First-principles data

We ran DFT-PBEsol on orthorhombic Ru$_3$Co$_2$Rh$_3$ in Pmm2, no. 25 (at 5 gigapascals) and found that its V/N is 12.5 Å³ per atom.
When BaTl2O4 in Cmcm (+1.5% uniaxial strain along [001]) is calculated with DFT-r2SCAN, the V/N is 15.8 Å³ per atom.
We ran DFT-HSE06 on Cu4CdHgCl8 in Amm2 and found that its V/N is 24.8 Å³ per atom.
When rhombohedral CdS in R3m, no. 160 (at 4.5 gigapascals) is calculated with DFT-HSE06, the V/N is 23.9 Å³ per atom. In the lab, CdS (F-43m) at ambient pressure shows a volume of 24.81 Å³/atom (diffraction).
We ran DFT-r2SCAN on monoclinic TiNb$_4$N$_5$ in C2/m, no. 12 and found that its V/N is 10.5 Å³ per atom.
When trigonal SnPdTe$_3$Se in P3m1, no. 156 (+1.5% isotropic strain within the (0001) plane) is calculated with MACE-MPA-0 (machine-learned potential), the V/N is 26.9 Å³ per atom.
When monoclinic CBr$_4$ (at 8 gigapascals) is calculated with HSE06+D3(BJ), the V/N is 21.2 Å³ per atom. When CBr4 (C2/c) at ambient pressure is measured, the volume is 31.88 Å³/atom (diffraction).
When orthorhombic Sn$_2$Si$_4$C$_5$Ge in Pmm2, no. 25 is calculated with HISS, the V/N is 13.3 Å³ per atom.
When rhombohedral GaBPAs in R3m, no. 160 is calculated with DFT-PBEsol, the V/N is 16.7 Å³ per atom.
We ran rev-vdW-DF2 on trigonal Al$_6$TeSe$_2$S$_3$ in P3m1, no. 156 and found that its V/N is 24.4 Å³ per atom.
When ZrTe2 in P-3m1 is calculated with optB88-vdW, the V/N is 31.9 Å³ per atom.
When rhombohedral Sc$_4$CoCu$_2$Ga in R$\bar{3}$m, no. 166 (+2.4% isotropic strain within the (10$\bar{1}$0) plane) is calculated with DFT-HSE06, the V/N is 17.6 Å³ per atom.
When tetragonal Sc$_6$Ru$_4$FeCo in P4/mmm, no. 123 is calculated with DFT-HSE06 (remark: doubtful), the V/N is 16.6 Å³ per atom.
When monoclinic HfTa$_2$Pt$_2$S$_{10}$ in C2/m, no. 12 (+4.5% isotropic strain within the (001) plane) is calculated with r2SCAN+D3(BJ), the V/N is 20.8 Å³ per atom.
When tetragonal Ir$_2$NiCuAl$_2$ in P4mm, no. 99 (-1.2% uniaxial strain parallel to [110]) is calculated with MACE-MPA-0 (machine-learned potential), the V/N is 12.9 Å³ per atom.
When trigonal Li$_2$AgF$_3$ in P$\bar{3}$m1, no. 164 (at 1.5 gigapascals) is calculated with PET-OMAD-S (machine-learned potential), the V/N is 9.7 Å³ per atom.
We ran r2SCAN+D3(BJ)+SOC on tetragonal Sr$_2$IrPt$_3$In$_4$ in P$\bar{4}$m2, no. 115 (at 6 gigapascals) and found that its V/N is 21.3 Å³ per atom.
We ran DFT-PBEsol on tetragonal CdPd$_5$AlGa in I4mm, no. 107 and found that its V/N is 14.8 Å³ per atom.
We ran DFT-HSE06 on monoclinic GeCu$_2$O$_4$ in C2/c, no. 15 and found that its V/N is 10.9 Å³ per atom.
When trigonal Co$_2$Cu$_3$In$_5$ in P3m1, no. 156 is calculated with DFT-PBEsol, the V/N is 17.0 Å³ per atom.
We ran DFT-r2SCAN on orthorhombic Cu$_2$CdGeS$_2$Te$_2$ in Fmm2, no. 42 and found that its V/N is 24.0 Å³ per atom.
We ran DFT (LDA) on C15 NpOs$_2$ and found that its V/N is 16.8 Å³ per atom. When it is measured, the volume is 17.78 Å³/atom (diffraction).
When cubic HfNi$_4$Au in F$\bar{4}$3m, no. 216 is calculated with DFT (LDA), the V/N is 12.3 Å³ per atom.
When cubic K$_2$TeBr$_6$ in Fm$\bar{3}$m, no. 225 (-3% uniaxial strain parallel to [001]) is calculated with DFT-PBEsol, the V/N is 33.1 Å³ per atom. Measurements on unstrained K2TeBr6 (Fm-3m) find a volume of 34.47 Å³/atom (diffraction).
We ran PET-OMAD-S (machine-learned potential) on cubic La$_2$Ni$_2$O$_7$ in Fd$\bar{3}$m, no. 227 and found that its V/N is 12.1 Å³ per atom.
When Sb₂SSeTe in #12 (biaxial ε∥ = -1%, (100) plane) is calculated with vdW-DF2, the V/N is 32.0 Å³ per atom.
We ran DFT-PBEsol on 4H-ZnS in P6$_3$mc, no. 186 (-2% uniaxial strain parallel to [1$\bar{1}$00]) and found that its V/N is 19.0 Å³ per atom. In the lab, unstrained ZnS (4-layer polytype, P63mc) shows a volume of 19.81 Å³/atom (diffraction).
We ran DFT-r2SCAN on orthorhombic HfTiPd$_2$Ni$_2$Al$_2$ in Pmn2$_1$, no. 31 and found that its V/N is 14.5 Å³ per atom.
We ran r2SCAN+D3(BJ) on MgSiO3 post-perovskite in Cmcm (+2.4% uniaxial strain along [100]) and found that its V/N is 8.2 Å³ per atom. Experiment gives unstrained MgSiO3 (Pbca) a volume of 10.41 Å³/atom (diffraction).
When Cs3MoO3H3 in R3 (+1% uniaxial strain along [1-100]) is calculated with MACE-MPA-0 (machine-learned potential), the V/N is 21.5 Å³ per atom.
We ran DFT-PBEsol on Cr3NbHf2N6 in P3m1 and found that its V/N is 9.8 Å³ per atom.
When monoclinic Sn$_2$H$_2$Cl$_4$ in P2$_1$/c, no. 14 is calculated with rVV10, the V/N is 24.5 Å³ per atom.